Simulation summary

crystal, symmetry, functional, remark, cell volume per atom [A^3/atom], experimental value
LaV2Al20, Fd-3m, PBE0, -, 16.5, volume = 16.99 Å³/atom (diffraction)
tetragonal BiOCl, -, BLYP, it relaxed far from the starting structure, 32.8, volume = 18.52 Å³/atom (diffraction)
cementite (Fe3C), Pnma, "PBEsol, at 300 K with vibrations, on the crystal relaxed again in that", -, 9.1, "volume = 9.69 Å³/atom (260 K, diffraction)"
Y2C electride, -, RPBE, -, 23.7, volume = 22.71 Å³/atom (diffraction)
B2 RhGa, Pm-3m, HSEsol, -, 13.2, volume = 13.55 Å³/atom (diffraction)
PdSe, P4_2/mbc, rVV10, -, 21.1, "volume = 19.50 Å³/atom (153 K, diffraction)"
fcc Ir, Fm-3m, DFT (r2SCAN), -, 14.2, volume = 14.15 Å³/atom (diffraction)
α-AlH3, -, BLYP, -, 9.7, "AlH3 (Pnnm): volume = 9.52 Å³/atom (293 K, diffraction)"
Ba2ZnWO6, Fm-3m, BLYP, -, 14.3, volume = 13.37 Å³/atom (diffraction)
Mg2Cu, Fddd, revPBE, -, 18.7, volume = 18.22 Å³/atom (diffraction)
Zr2Ag, I4/mmm, DFT (r2SCAN), -, 21.3, volume = 21.08 Å³/atom (diffraction)
CsLu7Se11, Cmce, AM05, -, 28.1, "volume = 28.19 Å³/atom (293 K, diffraction)"